Calculated properties

Co₂La₄LiNaO₁₂ in R3̄ was studied in r2SCAN, where its largest local moment equals 1.43 μB, its spontaneous magnetization equals 0.20 T and its ferromagnetic stabilization energy relative to the lowest competing magnetic order equals 7 meV per magnetic atom.
Ba₂Ca₃N₆Si₂ in C2/c was studied in r2SCAN, where its r2SCAN electronic dielectric constant equals 5.14.
Within r2SCAN, Ti4Co7Ge4 in Fd-3m is found to have a density of 7.81 g/cc, an energy relative to competing phases of 35 meV atom⁻¹, an atomization energy per atom of 4.97 eV atom⁻¹ and a DOS at the Fermi level of 0.23 per eV per atom.
Within HSE06 with spin-orbit coupling where it matters, averaged at 300 K, over all directions, Al₂As₂TeZn in Pmn2₁ is found to have a HSE06 mean hole effective mass m_h* of 0.43 m0.
LuGe in Cmcm was studied in r2SCAN, where its compression modulus equals 92 GPa.
MgNi12Si12 in Pmmm (no spin) was studied in r2SCAN, where its V/N equals 12.2 Å³/atom.
GeNO₂₇Si₈Y₇ in P1 was studied in PBE0, where its ΔE_f equals -3.13 eV atom⁻¹.
H₆Na₈O₈ in P1̄ was studied in r²SCAN+rVV10, where its ΔE_f equals -1.40 eV atom⁻¹.
AcGe₂ in I4₁/amd was studied in r2SCAN, where its total magnetic moment per atom equals 0.00 Bohr magnetons per atom.
B₈Ba₂₄IrO₂₄P₇ in P3m1 was studied in r2SCAN, where its density equals 4.91 g/cc, its energy relative to competing phases equals 32 meV atom⁻¹ and its atomization energy per atom equals 5.52 eV atom⁻¹.
Within r²SCAN+rVV10, ClGaTe in Pnnm is found to have a V/N of 28.7 Å³/atom. Experimentally, it has a volume of 28.80 Å³/atom (diffraction).
Within HSE06, as a correction to r²SCAN+rVV10, a (1 1 0) slab of As₂BeO₆ in C2/c (against: GaAs) is found to have a HSE06 ionization potential of 10.76 eV and an EA (HSE06) of 5.61 eV.
Within r2SCAN, CaYMg17 in R3m is found to have a modulus of rigidity (G) of 27 GPa and an elastic modulus of 67 GPa.
Within r²SCAN+U, O₂₅Ti₄W₆ in I4̄ is found to have a modulus of rigidity (G) of 78 GPa and an elastic modulus of 203 GPa.
Within BEEF-vdW, on RPBE's structures, a (0 1 0) slab of Cu₂NiSr₃ in Cmcm is found to have a H adsorption energy (BEEF-vdW) of -0.36 eV, a N₂ adsorption energy (BEEF-vdW) of -0.48 eV and a BEEF-vdW adsorption energy difference E_ads(H) − E_ads(N₂) of 0.12 eV.
MgCdBe2Te4 in Pc was studied in r²SCAN+rVV10, where its V/N equals 27.6 Å³/atom.
Within r2SCAN, Br₃Cd₂Li₃MgTe₃ in Pmn2₁ is found to have a ΔE_f of -1.20 eV atom⁻¹.
15R-silicon carbide was studied in r²SCAN, averaged at 300 K, over all directions, where its direction-averaged hole mass equals 1.17 m0. As measured, SiC (4H, P63mc) has a hole mass of 1 m_e (density-of-states).
Within r2SCAN, FeGePa in F4̄3m is found to have a calculated bandgap of 0.00 eV.
Tl₂S (thallous sulfide) in P6₃/mmc was studied in HSE06+D3, where its total magnetic moment per atom equals 0.00 Bohr magnetons per atom.
A (0 1 0) slab of Ga₂Ge₂O₇ in P1̄ was studied in r2SCAN, where its ionisation energy equals 8.00 eV.
Within r²SCAN+U, O₆TaV₂ in P4₂/mnm is found to have a density of 6.58 g/cc and an energy relative to competing phases of 8 meV atom⁻¹.
Sr3Ca3Mn5TiO18 in P3 was studied in r²SCAN+U, where its V/N equals 10.8 Å³/atom.
Within r²SCAN+rVV10, S₂Se₇ in C2 is found to have a modulus of rigidity (G) of 10 GPa and an elastic modulus of 27 GPa.